First-principles data

Task: estimate the PBEsol result for Zr2CoNiGe2 (zirconium cobalt nickel germanide) [P-4m2].
Answer: magnetization M 0.08 μ_B/atom

Task: estimate the PBEsol result for the (10-10) surface plane of PtNi5 intermetallic [P-3m1] (4.4 Å thick layer).
Answer: magnetization M 0.64 μ_B/atom

Q: What does PBEsol give for the (010) surface of EuIrSn2 [Cmcm] (5.5 Å film)?
A: The magnetization M is 1.71 μ_B/atom.

Q: What does r2SCAN+rVV10 give for Ni6CoPt intermetallic [P-6m2]?
A: The magnetization M is 0.84 μ_B/atom.

Q: What does BLYP give for a (100)-oriented film of Fe2CoPdNi2 intermetallic (film thickness ~11 Å, plane indexed on the ordered lattice)?
A: The magnetization M is 1.48 μ_B/atom.

Q: What does WC give for the (010) surface plane of La3FeAu intermetallic [C2/m] (3.8 Å thick layer)?
A: The magnetization M is 0.00 μ_B/atom.

Task: estimate the HISS result for the (101) surface plane of Sc4NbCo5 intermetallic [P4/mmm] (12.1 Å thick layer).
Answer: magnetization M 0.41 μ_B/atom

Q: What does HISS give for the (10-10) surface plane of Cs2SrMnBr6 (cesium strontium manganese bromide) [P-3m1] (13.3 Å thick layer)?
A: The magnetization M is 0.50 μ_B/atom.

Task: estimate the HSE06 result for Ru4FeAl5 intermetallic [P4/mmm].
Answer: magnetization M 0.28 μ_B/atom

Task: estimate the r2SCAN result for the (0001) surface of hexagonal TbH3O3 [P63/m] (3.5 Å film).
Answer: magnetization M 0.86 μ_B/atom

Task: estimate the HSE06 result for KAgReBr3Cl3 [P1].
Answer: magnetization M 0.33 μ_B/atom

Q: What does r2SCAN give for the (001) surface plane of Ta2TiO6 (tantalum titanium oxide) [P42/mnm] (8.9 Å thick layer)?
A: The magnetization M is 0.00 μ_B/atom.

Q: What does r2SCAN give for Co7Pt6 intermetallic [R-3m]?
A: The magnetization M is 1.25 μ_B/atom.

Q: What does PBEsol give for the (100) surface plane of GdRuSi (gadolinium ruthenium silicide) [P4/nmm] (4.2 Å thick layer)?
A: The magnetization M is 2.37 μ_B/atom.

Q: What does LDA give for the (10-10) surface plane of Sc3FeIn3Ge2 (scandium iron indium germanide) [P-62m] (6.1 Å thick layer)?
A: The magnetization M is 0.21 μ_B/atom.

Task: estimate the vdW-DF-cx result for a freestanding sheet of Nb3ReSe8 (niobium rhenium selenide) [Cm] (layer count 2).
Answer: magnetization M 0.00 μ_B/atom

Q: What does r2SCAN+SOC give for the (110) surface plane of CoNi5 intermetallic [P4/mmm] (5.2 Å thick layer)?
A: The magnetization M is 0.96 μ_B/atom.

Task: estimate the SCAN+rVV10 result for the (11-20) surface plane of RuTlF6 (ruthenium thallium fluoride) [R-3m] (15.5 Å thick layer).
Answer: magnetization M 0.38 μ_B/atom

Q: What does r2SCAN give for LaIrCoO6 [P312]?
A: The magnetization M is 0.33 μ_B/atom.

Task: estimate the HSE06 result for the (010) surface plane of BaNiF4 (barium nickel tetrafluoride) [Cmc21] (7.2 Å thick layer).
Answer: magnetization M 0.33 μ_B/atom

Task: estimate the PBEsol+SOC result for bcc elemental iron.
Answer: magnetization M 2.09 μ_B/atom
Measurements on it find a saturation moment per atom of 2.22 μB (magnetization).

Q: What does MS1 give for the (100) surface of Co2PtNi [I4/mmm] (7.2 Å film)?
A: The magnetization M is 1.31 μ_B/atom.

Task: estimate the LDA result for the (010) surface plane of Ga2V2O7 (gallium vanadium oxide) [C2/m] (12.8 Å thick layer).
Answer: magnetization M 0.18 μ_B/atom

Q: What does r2SCAN+rVV10 give for SrCoAsO6 [P312]?
A: The magnetization M is 0.22 μ_B/atom.

Task: estimate the PBEsol result for Sr2CrO3 (strontium chromium oxide) [Immm].
Answer: magnetization M 0.48 μ_B/atom

Q: What does PBEsol give for the (100) surface plane of Co2PtPd intermetallic [P4/nmm] (4.0 Å thick layer)?
A: The magnetization M is 1.18 μ_B/atom.

Q: What does WC give for Rh4Co intermetallic [C2/m]?
A: The magnetization M is 0.36 μ_B/atom.

Q: What does GAM give for MnPt3Sb8 (manganese platinum antimonide) [R-3] (remark: not the ground state)?
A: The magnetization M is 0.25 μ_B/atom.

Q: What does PBEsol give for the (11-20) surface plane of SrMnTeO6 [P312] (5.1 Å thick layer)?
A: The magnetization M is 0.33 μ_B/atom.

Q: What does optPBE-vdW give for the (100) surface plane of Sr2MnTeO6 [I4/m] (11.2 Å thick layer) (remark: not the ground state)?
A: The magnetization M is 0.40 μ_B/atom.

Q: What does PBEsol give for a (001)-oriented film of Fe2AgS3 (iron silver sulfide) (≈11 Å thick, S → Te substitution at the outermost S sites) (remark: doubtful)?
A: The magnetization M is 0.35 μ_B/atom.

Task: estimate the HSEsol result for a (10-10)-oriented film of Mn3Sn intermetallic (≈9 Å thick, Sn → Pt substitution at the outermost Sn sites).
Answer: magnetization M 3.01 μ_B/atom